Within PBEsol, the (11-20) surface of FeCo5Pd (space group R3m) (5.1 Å film) is found to have a surface energy of 2.47 J/m². a (100)-oriented Co$_2$Pt surface (space group C2/m) (3.9 Å film) was studied in PBEsol, where its net magnetic moment μ equals 1.42 μB/atom. MnCuFe$_3$Al$_3$ (space group Imm2) was studied in MACE-MPA-0 (machine-learned potential), where its V/N equals 12.2 Å³ per atom. Within rev-vdW-DF2, neutral C$_{i}$ in Zr$_3$Co$_2$Cu$_3$ (space group P31m) (24-atom cell, from the pure elements) (remark: doubtful: it includes the strain energy of another functional's geometry) is found to have an E$_{form}$ of 0.48 eV. Within optB88-vdW, the (101) surface of La3Ta2N6 (space group I4/mmm) (11.9 Å film) (remark: doubtful: it includes the strain energy of another functional's geometry) is found to have a surface energy of 1.50 J/m². Sr$_3$In$_4$Al$_2$ (space group C2/m) was studied in r2SCAN, where its separation of the closest pair of atoms equals 2.762 Å. Cd$_{Mg}$ in BaSr$_2$Mg (space group C2/m) (1 in 8) was studied in HSE06 (remark: doubtful: it includes the strain energy of another functional's geometry), where its substitution energy E$_{sub}$ equals -0.50 eV. SnGe$_2$Si$_2$ (space group Imm2) was studied in HSE06, where its theoretical width of the largest electronic gap close to E$_F$ equals 0.549 eV and its theoretical energy gap between occupied and unoccupied states equals 0.549 eV. Ga$_{Si}$ (site 5 of 5) in W$_3$Si$_5$C$_8$ (space group Cm) (1 in 10) was studied in AM05 (remark: doubtful: it includes the strain energy of another functional's geometry), where its substitution energy E$_{sub}$ equals 1.58 eV. Within HSE06, Co$_2$Ni$_7$ (space group P-31m) is found to have a net magnetic moment μ of 1.09 μB/atom. a (100)-oriented NiAlNO surface (space group P4/nmm) (7.1 Å film) was studied in HSE06 (remark: doubtful: it includes the strain energy of another functional's geometry), where its surface energy equals 0.81 J/m². Within r2SCAN, Sr$_3$Co$_2$RhIr$_3$Ge$_6$ (space group F222) is found to have a formation energy from the elements of -0.64 eV/atom. a (110)-oriented half-Heusler ZrNiBi surface (11.0 Å film) was studied in r2SCAN, where its mean nearest-neighbor separation equals 2.637 Å, its slab thickness between the outermost nuclei equals 9.324 Å and its separation of the closest pair of atoms equals 2.530 Å. Within HSE03, Pd$_{Rh}$ in YbRh$_2$Si$_2$ (space group I4/mmm) (1 in 10) is found to have a DOS near E$_F$ (about ±0.4 eV) of 0.355 states/eV per atom. Within MS-B86bl, Pt5InBi (space group P4/mmm) is found to have a DOS near E$_F$ (about ±0.4 eV) of 0.398 states/eV per atom. Si$_{Al}$ (site 2 of 3) in Al$_2$S$_3$ (space group R-3) (1 in 16) was studied in r2SCAN, where its substitution energy E$_{sub}$ equals 3.02 eV. Within SG4, Si$_{Sn}$ in chalcopyrite ZnSnAs$_2$ (1 in 8) is found to have a theoretical energy gap between occupied and unoccupied states of 0.095 eV. The (001) surface of Ag2SeO4 (space group Fddd) (15.7 Å film) was studied in BLYP+D3(BJ), where its ionization potential equals 5.95 eV. A sheet of Nb2Sn3S6Se4 (space group Cm) (1 layer) was studied in HISS, where its CBM depth below vacuum equals 5.38 eV. Hf$_3$GeO$_8$ (space group P2) was studied in r2SCAN, where its strong-absorption onset (α = 10 μm⁻¹) equals 5.340 eV, its reflectance R at λ = 589 nm equals 12.79 %, its index of refraction at 589 nm equals 2.114, its extinction coefficient at 589 nm equals 0.000, its index of refraction at 193 nm equals 2.986 and its extinction coefficient at 193 nm equals 0.676. Neutral V$_{P}$ in La$_6$SnP$_2$Se$_3$ (space group P-1) (36-atom cell) was studied in r2SCAN, where its average nearest-neighbor outward relaxation at the defect site equals 0.110 Å and its max. displacement of host atoms equals 0.135 Å. Experimentally, undoped GaTaO4 (P2/c) has a band gap of 4.61 eV (powder, diffuse reflectance). Pt substituting for Ga in wolframite-type GaTaO4 (space group P2/c) (1 in 4) was studied in HSE06, where its theoretical width of the largest electronic gap close to E$_F$ equals 1.374 eV, its theoretical energy gap between occupied and unoccupied states equals 1.323 eV, its total spin magnetic moment of the cell equals 1 Bohr magnetons and its largest local spin magnetic moment μ$_{spin}$ equals 0.579 Bohr magnetons. Within r2SCAN, Pb substituting for Si (3-fold site) in Sc2FeSi2 (space group C2/m) (1 in 12) is found to have a substitution energy E$_{sub}$ of 2.67 eV. Within r2SCAN+D3(BJ), Bi substituting for Te (next to 1 Cd and 3 Hg) in Cd3HgS2Te2 (space group R3m) (1 in 8) (remark: doubtful: the moment doesn't fit the electron count, so bands are partly filled on this k-mesh) is found to have a total spin magnetic moment of the cell of 0.630 Bohr magnetons and a largest local spin magnetic moment μ$_{spin}$ of 0.151 Bohr magnetons. a (110)-oriented thortveitite-type Ca$_2$As$_2$O$_7$ surface (11.1 Å film) was studied in PBEsol (remark: doubtful: the cells may differ in a second way, such as a distortion that only some of them made, so their differences needn't come from the stated change), where its CBM depth below vacuum equals 2.92 eV. Experiment gives MgO2 (Pa-3) an optical gap of 4.41 eV (nanostructure, UV-Vis absorption). Within HSE06, Pt$_{Mg}$ in pyrite-type MgO$_2$ (6.25% Pt) (remark: doubtful: the cell's symmetry or starting geometry may have kept it from a lower structure) is found to have a theoretical width of the largest electronic gap close to E$_F$ of 3.148 eV, a theoretical energy gap between occupied and unoccupied states of 3.148 eV, a total spin magnetic moment of the cell of 2 Bohr magnetons and a largest local spin magnetic moment μ$_{spin}$ of 1.340 Bohr magnetons. Within BEEF-vdW, a neutral Ir vacancy (site 1 of 3) in Ta3Ir5 (space group Cmmm) (32-atom cell, Ir-rich) (remark: doubtful: it includes the strain energy of another functional's geometry) is found to have an E$_{form}$ of 2.32 eV. The (11-20) surface of Ga2Al3As2Sb3 (space group R3m) (6.3 Å film) was studied in HSE12s, where its ionization potential equals 5.38 eV. In$_{Cd}$ (site 2 of 2) in Mg$_3$Cd$_3$Zn$_2$Se$_8$ (space group P-4) (1 in 6) was studied in HSE06 (remark: doubtful: it includes the strain energy of another functional's geometry), where its substitution energy E$_{sub}$ equals 1.28 eV. Within PET-OMat-S (machine-learned potential), Co$_{Cu}$ in AuCu$_3$ (space group P6$_3$/mmc) (1 in 18) is found to have a substitution energy E$_{sub}$ of 0.78 eV. a (010)-oriented Y$_6$Rh$_5$Cu surface (space group Cmmm) (21.5 Å film) was studied in PBEsol, where its DOS near E$_F$ (about ±0.2 eV) equals 0.547 states/eV per atom. Y3ZnGa2 (space group P4/mmm) was studied in TM (remark: doubtful), where its DOS near E$_F$ (about ±0.2 eV) equals 0.513 states/eV per atom.